monoclinic Ga2AlP2Sb [#8] was studied in evGW@r²SCAN, where its computed bandgap energy equals 1.73 eV.
Within LDA, tetragonal RuO2 [#136] (shear strain of +1.12% between the [100] and [001] directions) is found to have a computed bandgap energy of 0.00 eV. Measurements on unstrained RuO2 (P42/mnm) find a band gap of 0 eV (a metal, no gap).
Within AM05, NaCl-type SrSe ((001)-plane biaxial strain: -3.6%, cell clamped out of plane) is found to have a computed bandgap energy of 1.91 eV. As measured, unstrained SrSe (NaCl type, Fm-3m) has an optical gap of 3.73 eV (300 K, absorption edge).
orthorhombic Ta5Pt [#65] was studied in WC, where its computed bandgap energy equals 0.00 eV.